Calculated properties

## Y2FeNi (space group I41md, tetragonal)
DFT-r2SCAN results
magnetic moment: 0.00 μB per atom

## FeGa2Ge (space group P42/mnm)
DFT-r2SCAN results
ΔEf: 0.04 eV atom⁻¹

## MnCo2Ir (space group P4/mmm, tetragonal)
DFT-r2SCAN results
ΔEf: -0.16 eV atom⁻¹

## Y2Cu2O5 (space group P21/m, monoclinic)
r²SCAN+U results
average volume per atom: 13.8 Å3/atom
measured: Y2Cu2O5 (Pna21): volume 13.05 Å³/atom (diffraction)

## D019 Fe3Ga(21-30) surface
DFT-r2SCAN results
γ_surf: 1.96 J/m2

## Bi2B9S9 (space group P-1, triclinic)
r²SCAN+rVV10 results
average volume per atom: 17.2 Å3/atom

## LiBaRuF6 (space group P21/c)
DFT-r2SCAN results
remark: the magnetic order is undecided
largest atomic magnetic moment: 0.63 μ_B
volume magnetization μ0M: 0.09 T
FM stabilisation energy against the most favourable competing order: 0.0 meV per magnetic atom

## Tl4SnS3 (space group Cm, monoclinic)
r²SCAN+rVV10 results
calculated smallest valence-to-conduction band separation at the same k-point: 1.30 eV

## sodium zinc arsenate (NaZnAsO4) (space group P63, hexagonal)
DFT-HSE06 results
ΔEf: -1.62 eV atom⁻¹

## YFeScCrN4 (space group P21212, orthorhombic)
DFT-r2SCAN results
ΔEf: -1.18 eV atom⁻¹

## Nb3TeI6Br (space group P3m1), (11-20) surface
r²SCAN+rVV10 results
γ_surf: 0.56 J/m2

## CuVO2 (space group C2/m)
r²SCAN+U results
ΔEf: -1.80 eV atom⁻¹

## ordered Nb3Mn3ZnGe0.5Si1.5(11-22) surface (space group P-6, hexagonal)
DFT-r2SCAN results
γ_surf: 2.02 J/m2

## Zn2Ga2O5 (space group Imma, orthorhombic)
DFT-r2SCAN results
magnetic moment: 0.00 μB per atom

## RaBa2HfO5 (space group Immm, orthorhombic)
DFT-r2SCAN results
magnetic moment: 0.00 μB per atom

## Ti5NbC5 (space group C2/m, monoclinic)
DFT-r2SCAN results
ΔEf: -0.91 eV atom⁻¹